tetragonal strontium hafnium oxide; PBEsol; computed smallest direct gap: 4.261 eV [experiment: SrHfO3 (Pnma): band gap 6.1 eV (film, spectroscopic ellipsometry)]
SnSSe (Cm), Bi on the Sn site (BiSn) (next to 3 S and 3 Se), 12.5% Bi doping; HSEsol (remark: doubtful); net spin moment of the cell: 0.500 μB; largest spin moment on one atom: 0.073 μB
AgNO2 (Imm2), sheet, 2 layers; rev-vdW-DF2; ionization potential: 6.7 eV
Ta3Nb2Si5 (Immm); PBEsol; energy of formation: -0.2 eV per atom
SnSi5 (Pm); MACE-MPA-0 (machine-learned potential); bulk modulus: 79 GPa
PtZrHf2S8 (P-1); PET-OMat-S+D3(BJ) (machine-learned potential); volume: 21 Å³ per atom
InScN2 (P3m1); PBE (remark: doubtful); hole mass (harmonic mean over directions): 0.568 m_e
β-silver(I) telluride (P2_1/c), (010) slab, 8.8 Å thin film; r²SCAN (remark: doubtful: it includes the strain energy of another functional's geometry); surface energy: 0.3 J/m²
Cd5MgS3Se3 (P3m1); r²SCAN; computed widest gap near the Fermi level: 1.291 eV; computed gap between filled and empty levels: 1.291 eV
aluminium antimonide (F-43m), (110) slab, 4.4 Å thin film; RPBE+D3; ionization potential: 5.1 eV [experiment: ionisation energy 5.22 eV (single crystal, (110) face, 2e+17 carriers per cm³, 300 K, p-type, photoemission threshold)]
AlB2P2As (P3m1); PBE; mean electron mass: 0.38 electron masses
ilmenite-type LiNbO3 (R-3); HSE06@PBE; computed widest gap near the Fermi level: 5.872 eV; computed gap between filled and empty levels: 5.872 eV [experiment: LiNbO3 (trigonal, R3c): band gap 4.2 eV (single crystal)]
Zn5MgO6 (P3m1), neutral H interstitial defect (H(i)), supercell size: 36 atoms; r²SCAN; largest shift of a host atom: 0.708 Å
LiTi2O4 (Imm2), N substituting for O (site 3 of 4), 1 in 20; PBEsol (remark: doubtful: the average over energy may be far from the value at the Fermi level itself, and can even change the other way); density of states within about 0.4 eV of the Fermi level: 0.226 states/eV per atom
t-zirconium oxide, (100) slab, 9.0 Å thin film; PBE; mean distance to the nearest neighbour: 2.067 Å; distance between the film's outermost nuclei: 7.394 Å; shortest distance between two atoms: 2.017 Å
HgCd5S3Te3 (P3m1); r²SCAN; energy of formation: -0.5 eV per atom